First-principles data

crystal  symmetry  system  method  result  measured
Li₂HfCl₆  P3̄1m  -  HSE06+D3  theoretical smallest direct gap 5.677 eV  -
HgAu2ZnGa  P3m1  -  DFT-r2SCAN  lowest optical phonon at the zone centre (negative if imaginary) 29.93 cm⁻¹  -
CaGeAs₂O₈  C2/m  -  DFT-PBEsol  bulk modulus 71 GPa  -
Ca4TeSI2  P2/m  -  DFT (LDA)  density of states within about 0.2 eV of the Fermi level 0.528 states/eV per atom  -
GaAl₂As₃  P3m1  -  DFT-PBEsol  theoretical smallest direct gap 1.051 eV  -
ZnHg3SeTe3  R3m  -  DFT-PBEsol  volume 31.4 Å³/atom  -
NbCuIn₂  P4/mmm  -  DFT (LDA)  density of states within about 0.2 eV of the Fermi level 0.265 states/eV per atom; mean Fermi velocity 5.961 10⁵ m/s  -
Cd₂HgZnTe₄  P3m1  -  HISS  lowest optical phonon at the zone centre (negative if imaginary) 23.47 cm⁻¹  -
Si₃SnO₆  R3̄m  -  DFT-r2SCAN  formation energy -1.53 eV/atom  -
Ru₅Al₃  P6̄m2  -  PET-OMAD-S (machine-learned potential)  shear modulus (Hill average) 42.49 GPa; Young's modulus (Hill average) 118.0 GPa; elastic constant C11 367.7 GPa; elastic constant C12 123.9 GPa; elastic constant C13 99.59 GPa; elastic constant C33 239.3 GPa  -
GaAl₃N₃As  Cm  -  rVV10  density of states within about 0.2 eV of the Fermi level 0.085 states/eV per atom  -
Sr₇MgSi₄  P4̄3m  -  DFT-HSE06  theoretical band gap 0.81 eV  -
GeSiC₂  P4̄m2  (001) biaxial strain, ε = -1.2%  PBEsol+D3(BJ)  volume 10.8 Å³/atom  -
ScKF₄  P4/mmm  cell parameters taken from ScAgF₄  DFT-r2SCAN  theoretical smallest direct gap 5.970 eV  -
dhcp Pd  -  -  DFT-PBEsol  mean Fermi velocity 2.398 10⁵ m/s; Drude plasma energy (mean over directions) 5.774 eV; Drude plasma energy (in the basal plane) 6.348 eV; resistivity times mean free path, ρλ (mean over directions) 4.566 10⁻¹⁶ Ω m²; resistivity times mean free path, ρλ (in the basal plane) 3.959 10⁻¹⁶ Ω m²; resistivity times mean free path, ρλ (along c) 6.584 10⁻¹⁶ Ω m²  Pd (Fm-3m): plasma energy 5.46 eV (Drude fit by eye to infrared optical constants), plasma energy 5.5 eV
WPtCu  I4mm  -  HSEsol  volume 13.8 Å³/atom  -